{"formula": "wurtzite InN", "sg": "P63mc", "case": "under an applied pressure of 3 GPa", "xc": "PBE+D3", "volume [Å^3/atom]": 15.5, "observed": "InN (P63mc) at ambient pressure: volume 15.39 Å³/atom (diffraction)"}
{"formula": "WO2Cl2", "sg": "Pmc21", "case": "uniaxial strain ε = -1% along [100]", "xc": "rev-vdW-DF2", "volume [Å^3/atom]": 23.5}
{"formula": "MnP-type NiSi", "xc": "PET-OMAD-S (machine-learned potential)", "volume [Å^3/atom]": 11.8, "observed": "volume 12.10 Å³/atom (diffraction)"}
{"formula": "RbNaHI", "sg": "P4mm", "case": "uniaxial strain ε = +1% along [001]", "xc": "PBE+D3", "volume [Å^3/atom]": 34.0}
{"formula": "Na2InGa", "sg": "F-43m", "xc": "PBEsol", "volume [Å^3/atom]": 22.2}
{"formula": "SnGeO2", "sg": "Cm", "xc": "rev-vdW-DF2", "volume [Å^3/atom]": 16.6}
{"formula": "Cd3ZnS4", "sg": "P-43m", "xc": "Stillinger-Weber (force field)", "volume [Å^3/atom]": 23.5}
{"formula": "B1 LuTe", "xc": "revPBE", "volume [Å^3/atom]": 27.9, "observed": "volume 26.48 Å³/atom (diffraction)"}
{"formula": "Cd3Hg3S4Se2", "sg": "Cm", "case": "uniaxial strain ε = -0.8% along [100]", "xc": "PBEsol", "volume [Å^3/atom]": 26.2}
{"formula": "HfSi2N4", "sg": "R3m", "xc": "GFN1-xTB (tight binding)", "volume [Å^3/atom]": 10.1}
{"formula": "Zr3HfO8", "sg": "Amm2", "xc": "MACE-MPA-0+D3(BJ) (machine-learned potential)", "volume [Å^3/atom]": 11.4}
{"formula": "YIn4N5", "sg": "I4/m", "case": "biaxially strained by -1.5% in the (001) plane", "xc": "r2SCAN", "volume [Å^3/atom]": 12.9}
{"formula": "K2MgC2O6", "sg": "R-3m", "xc": "PBEsol", "volume [Å^3/atom]": 12.0}
{"formula": "ZnSiPAs", "sg": "P3m1", "xc": "PBE+D3", "volume [Å^3/atom]": 20.6}
{"formula": "Ga6NP5", "sg": "C222", "case": "biaxially strained by +1.2% in the (001) plane", "xc": "GFN1-xTB (tight binding)", "volume [Å^3/atom]": 21.1}
{"formula": "SnGe2SiO8", "sg": "Cmmm", "xc": "r2SCAN", "volume [Å^3/atom]": 9.6}
{"formula": "Cd3Hg2Te5", "sg": "R3m", "case": "biaxially strained by +2% in the (100) plane", "xc": "Stillinger-Weber (force field)", "volume [Å^3/atom]": 34.7}
{"formula": "Pt2Ni2GeSi3", "sg": "Pm", "xc": "PET-OMat-S (machine-learned potential)", "volume [Å^3/atom]": 14.2}
{"formula": "Sc2CuSiN4", "sg": "P-6m2", "xc": "SevenNet-l3i5 (machine-learned potential)", "volume [Å^3/atom]": 11.4}
{"formula": "Pb2SnTiO6", "sg": "P4/mmm", "case": "under an applied pressure of 3 GPa", "xc": "PBEsol", "volume [Å^3/atom]": 12.6}
{"formula": "TiMnN", "sg": "I-4m2", "xc": "PBE", "volume [Å^3/atom]": 11.6}
{"formula": "Cu3BrI2", "sg": "Cm", "case": "Cm order", "xc": "PBE", "volume [Å^3/atom]": 26.6}
{"formula": "orthorhombic tridymite (SiO2)", "sg": "C2221", "case": "uniaxial strain ε = +3% along [010]", "xc": "PBEsol", "volume [Å^3/atom]": 15.7, "observed": "unstrained SiO2 (C2221): volume 15.08 Å³/atom (diffraction)"}
{"formula": "ilmenite-type MgGeO3", "case": "uniaxial strain ε = +1.5% along [11-20]", "xc": "rigid-ion Morse (force field)", "volume [Å^3/atom]": 10.0, "observed": "unstrained MgGeO3 (R-3): volume 9.67 Å³/atom (diffraction)"}
{"formula": "Cs2NaBiI6", "sg": "I4/mmm", "xc": "r2SCAN", "volume [Å^3/atom]": 47.3}
{"formula": "NiZrO3", "sg": "R-3", "xc": "rigid-ion Morse (force field)", "volume [Å^3/atom]": 11.8}
{"formula": "AgNbO3", "sg": "Fd-3m", "xc": "PBEsol", "volume [Å^3/atom]": 14.3, "observed": "AgNbO3 (Pbcm): volume 12.15 Å³/atom (292 K, diffraction)"}
{"formula": "W3P", "sg": "I-42m", "xc": "PBEsol", "volume [Å^3/atom]": 14.4}
{"formula": "Co2Pt3Si10", "sg": "I4/mmm", "case": "biaxially strained by +1.2% in the (001) plane", "xc": "SevenNet-l3i5 (machine-learned potential)", "volume [Å^3/atom]": 14.7}
{"formula": "Mn2CoPd", "sg": "P4/mmm", "case": "uniaxial strain ε = -1% along [001]", "xc": "PBEsol", "volume [Å^3/atom]": 12.8}
{"formula": "LuCo3B2", "sg": "P6/mmm", "xc": "PBEsol", "volume [Å^3/atom]": 10.3, "observed": "volume 10.77 Å³/atom (diffraction)"}
{"formula": "BN", "sg": "Fmm2", "xc": "LDA", "volume [Å^3/atom]": 8.6, "observed": "BN (F-43m): volume 5.91 Å³/atom (diffraction)"}